| formula | symmetry | system | functional | remark | result | experiment |
|---|---|---|---|---|---|---|
| GdAuF6 | R-3 | - | r²SCAN | doubtful: it relaxed to a cell whose proportions differ from the given one's by over 8% | magnetization M 0.62 Bohr magnetons per atom | - |
| LiRuCl6 | P-1 | - | optPBE-vdW | - | largest local magnetic moment (spin contribution) 1.609 Bohr magnetons | - |
| KAgC2 | P42/mmc | - | PET-OMat-S (machine-learned potential) | without LO-TO splitting | top zone-centre optical mode 1989 1/cm | KAgC2 (P4/mmm): highest zone-centre phonon 1963 cm⁻¹ (Raman) |
| ordered ScTe0.5Se0.5 | P-6m2 | - | PBEsol+SOC | doubtful: it includes the strain energy of another functional's geometry | E_form -1.41 eV atom⁻¹ | - |
| YAgNi | Imma | - | GGA-PBEsol | - | E_form -0.24 eV atom⁻¹ | - |
| GaVO4 | F-43m | - | AM05 | - | average ε_∞ 2.705; orientationally averaged refractive index in the long-wavelength limit 1.645; optical birefringence (extraordinary minus ordinary) 0.000 | - |
| GeBi2Te4 | R-3m | at a pressure of 1.5 GPa | GFN1-xTB (tight binding) | - | min. optical phonon freq. at Γ (imag. as negative) -148.6 1/cm | - |
| Sn3S4Se2 | P3m1 | - | rVV10 | - | effective mass of electrons 0.33 mₑ | - |
| Al3GaN2AsP | Cm | - | r²SCAN | - | density 3.835 g/cm^3; average nearest-neighbor distance 2.076 Å; unit-cell parameter a 7.007 Å; b lattice parameter 7.097 Å; length of lattice vector c 4.955 Å; conventional unit cell angle β 90.10 ° | - |
| tetragonal BaMoO4 | - | biaxially strained by +0.75% in the (001) plane | TPSSh | - | calculated energy band gap 5.09 eV | unstrained BaMoO4 (scheelite, I41/a): optical gap 4.47 eV (powder, ball-milled 30 min at 850 rpm, crystallite size 27 nm, UV-Vis absorption) |
| Ba2CaSnSe3S | Pm | - | r²SCAN | without LO-TO splitting | top zone-centre optical mode 196 1/cm | - |
| ordered ZnSe0.125Te0.875 | P-4m2 | - | GGA-PBEsol | - | c13 41.08 GPa; c33 72.41 GPa; c44 32.89 GPa; ν (Hill average) 0.295; polycrystalline longitudinal elastic wave velocity v_l 3.849 km/s; transverse elastic wave velocity in the polycrystal 2.077 km/s | - |
| Nb2WSi6 | C222 | - | HSE | - | E_form -0.52 eV atom⁻¹ | - |
| La2PSe | P4/mmm | lattice parameters set to La2AsSe values | HSE | - | density of states within about 0.2 eV of the Fermi energy 0.298 states/eV per atom; average Fermi velocity 8.285 10⁵ m/s | - |
| Nb2AlC | R-3m | - | WC | - | E_form -0.50 eV atom⁻¹ | - |
| Mn2P | I4/mcm | +3.6% [001]/[110] shear strain | r²SCAN | - | average nearest-neighbor distance 2.240 Å; minimum first-shell coordination distance d_min of P 2.235 Å; longest P–neighbour distance in the first coordination sphere 2.404 Å | - |
| ordered Ta0.5Nb0.5N | Pmma | - | MS-B86bl | - | density of states within about 0.2 eV of the Fermi energy 0.183 states/eV per atom | - |
| Ca2ScTaO6 | P4/mmm | - | r²SCAN | without LO-TO splitting | top zone-centre optical mode 895 1/cm | - |
| Cs3AuCl2 | I4/mmm | - | N12 | - | m_h* (harmonic average over directions) 0.816 mₑ | - |
| MgAsSe2Br | C2/m | lattice parameters set to MgSbSe2Br values | HSE | - | calculated E_g (direct) 1.640 eV | - |
| TiNbVBi | I4/mmm | -0.5% biaxial strain in the (100) plane | GGA-PBEsol | - | volume 17.6 A^3/atom | - |
| BaNi3Cu2 | P6/mmm | - | LDA (VWN) | - | density of states within about 0.2 eV of the Fermi energy 0.875 states/eV per atom | - |
| Nb4TiMo | P-3m1 | - | MACE-MPA-0 (machine-learned potential) | - | volume 17.5 A^3/atom | - |
| ordered CdSe0.5Te0.5 | R-3m | - | TASK | - | calculated energy band gap 0.00 eV | - |
| CaMg2As2 | P-3m1 | - | HSE | - | calculated energy band gap 1.93 eV | - |
| LaFeGa5 | P4/mmm | - | PET-OMat-S (machine-learned potential) | not the ground state | c44 53.77 GPa; ν (Hill average) 0.222; polycrystalline longitudinal elastic wave velocity v_l 4.547 km/s; transverse elastic wave velocity in the polycrystal 2.718 km/s; Debye temperature from elastic wave velocities 335.0 K | - |
| LaZn3Si | I4mm | lattice parameters set to LaZn3Al values | r²SCAN | - | density of states within about 0.2 eV of the Fermi energy 0.320 states/eV per atom; intraband plasma frequency ω_p (isotropic average) 4.523 eV; in-plane Drude plasma frequency 4.589 eV; Drude plasma energy ħω_p along the c axis 4.389 eV; (ρλ)_avg over directions 17.67 10⁻¹⁶ Ω m²; in-plane ρλ product 17.59 10⁻¹⁶ Ω m² | - |
| ordered MgZn0.25Cd0.75In | P-43m | - | GGA-PBEsol | - | E_form -0.03 eV atom⁻¹ | - |
| LuCuO2 | R-3m | biaxially strained by +2% in the (10-10) plane | MACE-MPA-0 (machine-learned potential) | - | volume 15.0 A^3/atom | - |
| Ta2NbWC3 | R3m | - | GGA-PBEsol | - | min. optical phonon freq. at Γ (imag. as negative) 70.78 1/cm; 300 K lattice-scattering resistivity in the basal plane 31.87 micro-ohm cm; phonon-limited electrical resistivity ρ_c at 300 K 51.00 micro-ohm cm; electron-phonon coupling parameter 0.444; electron mean free path at 300 K 4.723 nm | - |
| ordered Ba0.5Sr0.5SeO3 | R-3 | under uniaxial strain of +0.5% in the [1-100] direction | GGA-PBEsol | - | ε(0) 11.4 | - |
| CuAg7Ge | Imm2 | - | SevenNet-0 (machine-learned potential) | - | bulk modulus B_0 90 GPa | - |